- hexagonal CuCo3 (#187), +0.8% isotropic strain within the (0001) plane: MEAM (force field) strain energy E_s 1.423 meV per atom, mean in-plane normal stress in the tension-positive convention 2.506 GPa
- trigonal ZnSbAs (#156), -4.5% isotropic strain within the (0001) plane: DFT-LDA average DOS within approximately ±0.2 eV of the Fermi level 0.385 states/eV per atom, mean carrier speed at the Fermi energy 9.816 10⁵ m/s, strain energy E_s 28.28 meV per atom, mean in-plane normal stress in the tension-positive convention -4.770 GPa
- monoclinic Zn2CaCs2S4 (#12): HSE06 hybrid DFT average electron effective mass 0.29 m₀
- tetragonal RhIrZrMg (#111): GGA-PBEsol (remark: without LO-TO splitting) highest optical phonon frequency at Γ 343 1/cm
- monoclinic Ir2MnLa2 (#12): GGA-PBEsol E_form -0.45 eV/atom
- Co5PtCu (I4mm): SevenNet-0 (machine-learned potential) compression modulus 206 GPa
- triclinic C16H11ITe (#1): r2SCAN+D3(BJ) (remark: doubtful) directional harmonic mean hole mass ⟨1/m_h*⟩⁻¹ 3.232 m₀
- tetragonal AlMoGe (#107): MS-B86bl E_form -0.24 eV/atom
- monoclinic Ni5Pd2Co5 (#12): GGA-PBEsol mean atomic volume 11.1 Å^3/atom
- Y2CoPdC (P4/mmm), +2% biaxial strain in the (001) plane: DFT-LDA average DOS within approximately ±0.2 eV of the Fermi level 0.481 states/eV per atom
- tetragonal GaNi4Sc5 (#123): vdW-DF2 (remark: doubtful) average DOS within approximately ±0.2 eV of the Fermi level 0.715 states/eV per atom
- L21 Co2FeGe, -3% isotropic strain within the (110) plane: r2SCAN meta-GGA mean atomic volume 11.1 Å^3/atom
- hexagonal Ga2Cu2ZrHf (#187): HSE06 hybrid DFT mean atomic volume 16.5 Å^3/atom
- tetragonal Sn2Mn2Ba (#139): MACE-MPA-0 (machine-learned potential) E_form -0.17 eV/atom
- monoclinic C2H8FN4O4P (#9), -0.8% uniaxial deformation along [001]: PET-OMat-S+D3(BJ) (machine-learned potential) mean atomic volume 9.4 Å^3/atom; vs experiment: unstrained C2H8FN4O4P (Cc): volume 9.40 Å³/atom (120 K, diffraction)
- V5Ru3 (P4/mmm), +0.75% biaxial strain in the (001) plane: r2SCAN meta-GGA unit-cell edge length a 2.986 Å, c-axis lattice parameter 11.98 Å, D_calc 8.674 g/cm3, average nearest-neighbor distance ⟨d_NN⟩ 2.579 Å, d_min(Ru–first shell) 2.597 Å, d_max from Ru to its first coordination shell 2.599 Å
- C10H8Br2F2Sb2Pd (P-1): HSE06 hybrid DFT theoretical band gap 0.00 eV
- Pd5GaP (P4/mmm): r2SCAN meta-GGA average DOS within approximately ±0.2 eV of the Fermi level 0.129 states/eV per atom, G_H 68.26 GPa, Young's modulus (Voigt–Reuss–Hill average) 181.9 GPa, elastic constant C11 251.4 GPa, elastic constant C12 170.4 GPa, elastic constant C13 126.8 GPa
- monoclinic IrCo3Ge4 (#12): r2SCAN meta-GGA mean atomic volume 13.8 Å^3/atom
- Cu2CoAl4 (P4/mmm): HISS theoretical band gap 0.00 eV
- triclinic C4H12F4O2Se2Sn2 (#2), P = 1.5 GPa: r2SCAN+D3(BJ) mean atomic volume 10.8 Å^3/atom
- trigonal InCu2AuCo2 (#156): MS-B86bl (remark: doubtful: it includes the strain energy of another functional's geometry) E_form 0.14 eV/atom
- tetragonal MnWTi (#107), +1% isotropic strain within the (110) plane: SevenNet-0 (machine-learned potential) (remark: doubtful: it relaxed to a cell whose proportions differ from the given one's by over 8%) mean atomic volume 14.3 Å^3/atom
- ScAl2Ga6 (P6/mmm): GGA-PBEsol average DOS within approximately ±0.2 eV of the Fermi level 0.440 states/eV per atom